Simulation summary

Pt$_{3}$Sc$_{2}$Sr (Pnma) by r2SCAN => compression modulus 96 GPa
Au$_{2}$Bi$_{2}$Ca$_{3}$ (Cmmm), $\mathrm{v_{Bi}}$[0] defect, bismuth chemical potential at its upper limit by r2SCAN => formation enthalpy 1.32 eV
Fe$_{7}$Ni$_{2}$ (01$\bar{1}$1) (P$\bar{3}$m1) by r2SCAN => surface energy 2.51 J/m2
CaCu5-type LaCu5 (P6/mmm), (0001) surface, slab: large by RPBE => adsorption energy of atomic hydrogen at the GGA-RPBE level -0.374 eV
AuSc$_{2}$Zn (P4/mmm) by r²SCAN+rVV10 => compression modulus 104 GPa
U2Ge3Si3 (Pmmm), (111) surface by r2SCAN => work function 3.88 eV
SSb$_{3}$Sc$_{5}$ (P6$_{3}$/mcm) by r2SCAN => compression modulus 85 GPa
AsNbO$_{5}$ (P4/n) by an optimally tuned hybrid (PBE-based) => tuned short-range Hartree–Fock exchange fraction 22.4 %, mean-square spread of the Wannier orbital chosen for optimal tuning 1.11 Å²
Mg$_{11}$PdSr (C2/m), $\mathrm{H_{i}}$ defect by r2SCAN => single-atom hydrogen binding energy in the host 0.22 eV, lattice volume expansion due to a single hydrogen interstitial -2.1 Å³, change in total magnetization of the cell upon insertion of one H atom 0.00 μ_B
CdInPS (I2$_{1}$2$_{1}$2$_{1}$) by r2SCAN => heat of formation -0.54 eV/atom
Li17IrTa18O36 (P-3m1) by HSE06 => computed E$_{g}$ 2.64 eV
IIn (Cmcm) by HSE06 => computed smallest direct gap 1.64 eV, bandgap calculated with spin–orbit coupling (SOC) 1.56 eV
Al$_{2}$ScZr$_{9}$ (100) (P4/mmm) by r2SCAN => surface energy 1.62 J/m2
Bi$_{2}$Ge$_{2}$Zr$_{5}$ (Cmce) by r2SCAN => compression modulus 105 GPa
FeAlTiO5 (C2/m) by r²SCAN+U => mean atomic volume 10.9 Å^3/atom
MgN$_{2}$Sn (Pna2$_{1}$) by G0W0@r²SCAN (with r²SCAN's spin-orbit coupling added) => lowest direct bandgap relative to the fundamental bandgap (one-shot GW with spin-orbit interaction) 0.00 eV
ZrAu4 (Pnma), (100) surface by r2SCAN => work function 4.66 eV
K2NiF4-type O$_{4}$RuSr$_{2}$, $\mathrm{v_{O}}$[0] defect by r²SCAN with the RPA's correction => O vacancy formation energy with RPA correction 3.72 eV
HfSe$_{6}$Zr$_{2}$ (P$\bar{3}$m1) by r2SCAN => mass density 5.75 g/cm^3, ΔE vs. competing phases 1 meV/atom, cohesive energy per atom 5.23 eV/atom
CdK$_{2}$Sb$_{2}$Sr (010) (Pmc2$_{1}$) by r²SCAN+rVV10 => ionisation energy 2.02 eV
Sc3Co2Ge3 (Cmcm) by r2SCAN => mean atomic volume 16.5 Å^3/atom [experimental value: volume 16.76 Å³/atom (diffraction)]
Cr$_{2}$O$_{6}$U (P$\bar{3}$1m) by r²SCAN+U => mean atomic volume 11.2 Å^3/atom [experimental value: volume 11.07 Å³/atom (diffraction)]
In$_{5}$Rh$_{6}$Ta (Cmmm) by r2SCAN => mass density 11.59 g/cm^3, ΔE vs. competing phases 3 meV/atom, cohesive energy per atom 4.92 eV/atom, total density of states (TDOS) at E$_{F}$ 0.35 per eV per atom
LaMo$_{8}$O$_{48}$Sc$_{15}$ (Fmm2) by r²SCANh => computed E$_{g}$ 2.92 eV
orthorhombic As$_{2}$Ni$_{3}$O$_{8}$ by r²SCAN+U => shear modulus μ 76 GPa, Young's modulus 196 GPa
AlCuS$_{5}$Zn$_{3}$ (P1) by HSE06 => computed E$_{g}$ 3.14 eV
Ga2Si2O7 (P21/c) by r2SCAN => mass density 4.24 g/cm^3, ΔE vs. competing phases 32 meV/atom, cohesive energy per atom 5.74 eV/atom
NiTe (0001) (R$\bar{3}$m), without spin polarization by r²SCAN+rVV10 => work function 4.69 eV
Lu2O2Se (P-3m1) by r²SCANh => net magnetic moment μ 0.00 μB/atom
ferroelectric orthorhombic O$_{2}$Zr (210) by r2SCAN => surface energy 1.44 J/m2 [experimental value: O2Zr (amorphous): mean surface energy 0.7 J/m² (surface enthalpy, derived from calorimetric data)]
Ba$_{8}$Cu$_{8}$O$_{19}$ (011) (P1) by r2SCAN => surface energy 0.82 J/m2
LaOSn (101) (P4/nmm) by PBEsol => surface energy 0.69 J/m2